Computed values

Q: What does r²SCAN give for ThFeH<sub>6</sub> (space group R-3m, no. 166)?
A: The V/N is 8.3 Å^3/atom.

Q: What does r²SCAN give for Li<sub>3</sub>GaN<sub>2</sub> (space group Ia-3, no. 206)?
A: The V/N is 9.1 Å^3/atom.
Experiment gives it a volume of 9.20 Å³/atom (diffraction).

Q: What does VASP (PBEsol with hybrid band edges) give for 400 °C-annealed GaAs with a GaSb content of 50% and zinc doping of 10^18.17 cm⁻³ (growth conditions: 600 °C, anion share 0.6, 10^−1 bar hydrogen) (remark: in holes, at the solubility limit)?
A: The base-10 logarithm of the doping limit per cm³ is 20.00.

Task: estimate the r²SCAN result for Mn<sub>4</sub>Al<sub>5</sub>Bi (space group P4/nmm, no. 129).
Answer: calculated density 5.68 g cm⁻³, crystal binding energy relative to isolated atoms 3.55 eV per atom and DOS at the Fermi level 0.346 per eV per atom

Task: estimate the r2SCAN+rVV10 result for AcSBr (space group Pnma, no. 62).
Answer: V/N 28.5 Å^3/atom

Q: What does r2SCAN, with faces that a learned potential relaxed and DFT didn't give for Y2Ni2I (space group P63/mmc)?
A: The energy of formation of a 5 nm nanocrystal based on surface slabs optimised with an ML potential instead of DFT is -0.554 eV per atom.

Task: estimate the r2SCAN+rVV10 result for the (100) surface of TaTeF2 (space group Immm).
Answer: ionisation potential from a semi-local functional 5.34 eV and electron affinity χ from a semilocal functional 4.74 eV

Q: What does drift-diffusion with HSE06 capture coefficients and radiative matrix elements, and fixed Auger coefficients give for Sr in 4 nm of Ga19In17N36?
A: The IQE at J = 1000 A/cm² is 25.9 %.

Task: estimate the r2SCAN+rVV10 result for RbNaRu<sub>3</sub>As<sub>3</sub> (space group P4mm, no. 99).
Answer: calculated band gap E<sub>g</sub> 0.00 eV

Q: What does r2SCAN+rVV10 give for CdP2H4 (space group I-42d)?
A: The calculated density is 2.42 g cm⁻³, the signed distance to the hull of all other phases (positive above) is 11 meV atom⁻¹ and the crystal binding energy relative to isolated atoms is 2.61 eV per atom.

Q: What does r²SCAN give for TbIrSi<sub>3</sub> (space group I4mm, no. 107)?
A: The calculated density is 8.48 g cm⁻³, the signed distance to the hull of all other phases (positive above) is -4 meV atom⁻¹ and the DOS at the Fermi level is 0.26 per eV per atom.

Task: estimate the HSE06 result for Na2Cd(CO3)2 (space group R-3).
Answer: calculated smallest direct band-gap energy E<sub>g</sub>,dir 5.79 eV

Task: estimate the HSE06 result for vacant triply coordinated oxygen site next to a single La atom in HfO<sub>2</sub> with Δμ(O) set to −4.5 eV (remark: Fermi level 2 eV below the conduction edge).
Answer: defect formation energy 2.75 eV

Task: estimate the r2SCAN+rVV10 result for Ce<sub>7</sub>N<sub>8</sub>Te<sub>2</sub> (space group C2/m, no. 12).
Answer: formation enthalpy -1.72 eV per atom

Task: estimate the r²SCAN result for OsPS (space group P2<sub>1</sub>/c, no. 14).
Answer: shear modulus 134 GPa and Young's modulus 326 GPa

Task: estimate the r²SCAN result for CaYS2 (space group P4/nmm).
Answer: calculated density 3.66 g cm⁻³, signed distance to the hull of all other phases (positive above) 7 meV atom⁻¹, crystal binding energy relative to isolated atoms 5.39 eV per atom and DOS at the Fermi level 0.22 per eV per atom

Q: What does r²SCAN give for interstitial H in Ac2Pt (space group R-3m)?
A: The binding energy for single-H insertion is 0.67 eV, the volume change on inserting one H atom is -5.4 Å^3 and the change in the cell's net magnetic moment due to a single hydrogen interstitial is 0.00 μB.

Task: estimate the r²SCAN result for RaPd2Ga2 (space group C2/c).
Answer: formation enthalpy -0.66 eV per atom

Q: What does r2SCAN+rVV10 give for BaPd2Sb2 (space group I4/mmm)?
A: The calculated density is 8.02 g cm⁻³, the signed distance to the hull of all other phases (positive above) is 12 meV atom⁻¹, the crystal binding energy relative to isolated atoms is 4.20 eV per atom and the DOS at the Fermi level is 0.39 per eV per atom.

Q: What does GGA-PBE give for SrAg<sub>2</sub>Ge<sub>2</sub>(112) (space group I4/mmm, no. 139)?
A: The electron work function is 3.97 eV.

Q: What does r²SCAN give for hydrogen at an interstitial site in ScPt<sub>2</sub>B<sub>2</sub>C (space group I4/mmm, no. 139)?
A: The binding energy for single-H insertion is -0.69 eV, the volume change on inserting one H atom is 2.8 Å^3 and the change in the cell's net magnetic moment due to a single hydrogen interstitial is 0.00 μB.

Q: What does r²SCAN give for NpNiBN (space group P4/nmm, no. 129)?
A: The V/N is 11.6 Å^3/atom.

Task: estimate the r2SCAN+rVV10 result for Na<sub>2</sub>HfPtSb<sub>2</sub> (space group P-4m2, no. 115).
Answer: net spin moment 0.00 Bohr magnetons per atom

Task: estimate the r²SCAN result for Ac<sub>2</sub>AsTe(10-17) (space group R-3m, no. 166).
Answer: surface energy per unit area 0.76 J m-2

Task: estimate the r²SCAN result for Ba<sub>2</sub>Rh<sub>3</sub>Ga (space group R-3m, no. 166).
Answer: calculated density 8.81 g cm⁻³, signed distance to the hull of all other phases (positive above) 57 meV atom⁻¹, crystal binding energy relative to isolated atoms 4.25 eV per atom and DOS at the Fermi level 0.35 per eV per atom

Q: What does our DFT code (PBE-D4) give for Zn-ZIF with CH<sub>3</sub> at the 2-position and H at the 4- and 5-positions of the linker?
A: The stiffness under uniform strain is 8.45 GPa, the static permittivity is 2.08 and the calculated density is 0.915 g cm⁻³.

Q: What does r2SCAN+rVV10 give for LuRu(111) (space group Pm-3m, no. 221)?
A: The surface energy per unit area is 2.26 J m-2.

Q: What does r²SCAN give for BaPb<sub>3</sub>ZnF<sub>10</sub> (space group Cm, no. 8)?
A: The formation enthalpy is -2.90 eV per atom.

Q: What does GGA-PBE give for the (110) surface of AcTe (space group Pm-3m)?
A: The electron work function is 2.43 eV.

Q: What does r²SCAN give for RbBiF<sub>4</sub> (space group P2<sub>1</sub>/m, no. 11)?
A: The formation enthalpy is -2.75 eV per atom.

Task: estimate the r²SCAN result for AgTe (space group Fm-3m, no. 225).
Answer: calculated density 7.92 g cm⁻³, signed distance to the hull of all other phases (positive above) 55 meV atom⁻¹, crystal binding energy relative to isolated atoms 2.59 eV per atom and DOS at the Fermi level 0.52 per eV per atom
When AgTe (empressite, Pnma) is measured, the density is 7.51 g/cm³ (298 K, specific gravity).

Q: What does RPBE harmonic vibrations give for the Pt/Rh(111) surface strained by +2% at 100 °C?
A: The frequency of the M–CO stretching mode for atop-bound CO is 462 cm^-1.